Compound & Space group & Case & experiment & Method & Result \\
\hline
MgCuPCl & Pmm2 & - & - & GGA-PBE & theoretical density 2.818 g/cm³; average nearest-neighbor distance 2.330 angstrom; length of lattice vector a 3.482 angstrom; cell length b 4.301 angstrom; lattice parameter c 6.071 angstrom; mean distance d_avg of the 4 nearest atoms from the Cl site 2.600 angstrom \\
YbSnWO6 & P4mm & - & - & GGA-PBEsol & theoretical density 7.870 g/cm³; average nearest-neighbor distance 1.992 angstrom; length of lattice vector a 3.880 angstrom; mean distance d_avg of the 6 nearest atoms from the Sn site 2.056 angstrom \\
orthorhombic Ca₂Si & - & - & density 2.12 g/cm³ (X-ray), a = 7.691, b = 4.817, c = 9.048 Å (powder, diffraction, on the paper's own axes) & GGA-PBEsol & theoretical density 2.249 g/cm³; average nearest-neighbor distance 3.000 angstrom; length of lattice vector a 7.463 angstrom; cell length b 4.790 angstrom; lattice parameter c 8.941 angstrom; mean distance between the Ca site and its first-shell neighbors 3.060 angstrom \\
SSeTa & P2₁/m, no. 11 & - & - & PBE+D3(BJ) & theoretical density 7.922 g/cm³; average nearest-neighbor distance 2.504 angstrom \\
IrO₂ & Pa3̄, no. 205 & - & IrO2 (tetragonal, P42/mnm): density 11.66 g/cm³ & DFT-LDA & theoretical density 13.24 g/cm³; average nearest-neighbor distance 1.975 angstrom; length of lattice vector a 4.827 angstrom; mean distance d_avg of the 6 nearest atoms from the Ir site 1.975 angstrom \\
N₇Nb₄Ta₃ & I4/mmm, no. 139 & ordered, space group I4/mmm, 38% unlike pairs & - & GGA-PBE & theoretical density 11.10 g/cm³; average nearest-neighbor distance 2.189 angstrom; length of lattice vector a 3.108 angstrom; lattice parameter c 31.37 angstrom \\
KO3Cl phase II & R3m & - & KO3Cl (monoclinic, P21/m): density 2.32 g/cm³ & GGA-PBEsol & theoretical density 2.508 g/cm³; average nearest-neighbor distance 1.770 angstrom; length of lattice vector a 5.714 angstrom; lattice parameter c 8.608 angstrom; mean distance d_avg of the 3 nearest atoms from the Cl site 1.503 angstrom \\
N₄SiZr₂ & Pm, no. 6 & - & - & DFT-LDA & theoretical density 4.442 g/cm³; average nearest-neighbor distance 1.881 angstrom; length of lattice vector a 8.154 angstrom; cell length b 3.274 angstrom; lattice parameter c 8.345 angstrom; angle β between the conventional lattice vectors a and c 116.6 deg \\
AlC₄Hf₆Si & P6̄m2, no. 187 & - & - & GGA-PBE & theoretical density 10.84 g/cm³; average nearest-neighbor distance 2.373 angstrom; length of lattice vector a 3.295 angstrom; lattice parameter c 19.13 angstrom; mean distance between the Hf site and its first-shell neighbors 2.296 angstrom \\
Ba₃HfO₉Zr₂ & P4/mmm, no. 123 & - & - & GGA-PBE & theoretical density 6.732 g/cm³; average nearest-neighbor distance 2.283 angstrom; length of lattice vector a 4.224 angstrom; lattice parameter c 12.68 angstrom; mean distance d_avg of the 5 nearest atoms from the Zr site 2.114 angstrom \\
Cs2Pb2Cl3Br3 & P4mm & - & - & GGA-PBEsol & theoretical density 4.479 g/cm³; average nearest-neighbor distance 3.076 angstrom; length of lattice vector a 5.749 angstrom; lattice parameter c 11.51 angstrom \\
MgSnSSe & R3m & - & - & GGA-PBE & theoretical density 4.557 g/cm³; average nearest-neighbor distance 2.771 angstrom; length of lattice vector a 4.004 angstrom; lattice parameter c 20.00 angstrom; mean distance d_avg of the 6 nearest atoms from the Sn site 2.976 angstrom \\